Q: What does optB86b-vdW give for O8S2Si in P-3?
A: The calculated band gap is 5.50 eV.

Task: estimate the r²SCAN result for Li3NO3U in C2/m.
Answer: calculated band gap 1.42 eV

Q: What does r²SCAN give for GeOs2Si2 in Pbcn?
A: The calculated band gap is 0.97 eV.

Q: What does HSE06 give for ordered In0.75Al0.25P in I-42m?
A: The calculated band gap is 1.99 eV.
When In0.75Al0.25P (alloy, P63mc) is measured, the band gap is 2.05 eV (nanostructure, 300 K, cathodoluminescence).

Task: estimate the r²SCAN result for N7Sc8 in P4_332.
Answer: calculated band gap 0.00 eV

Q: What does r²SCAN give for Mg4O30Zr13 in P-1?
A: The calculated band gap is 4.42 eV.

Q: What does HSE06 give for BiK2O6V in Pnma?
A: The calculated band gap is 2.83 eV.

Task: estimate the HSE06 result for ZnAl4P4S in R3m.
Answer: calculated band gap 2.31 eV

Q: What does HSE06 give for AgCrP2S6 (silver chromium thiophosphate) in P312?
A: The calculated band gap is 1.84 eV.
In experiments on AgCrP2S6 (P2/c), the optical gap is 1.32 eV (300 K, absorption onset from transmission and reflection).

Q: What does r²SCAN give for NbO2 (niobium(IV) oxide) in C2/m?
A: The calculated band gap is 0.00 eV.
Measurements on NbO2 (I41/a) find a band gap of 0.88 eV.

Task: estimate the HSE06 result for Li4Ca(O2)3 in P-6c2.
Answer: calculated band gap 3.98 eV

Task: estimate the r²SCAN result for τ-boride B6Co21Ta2.
Answer: calculated band gap 0.00 eV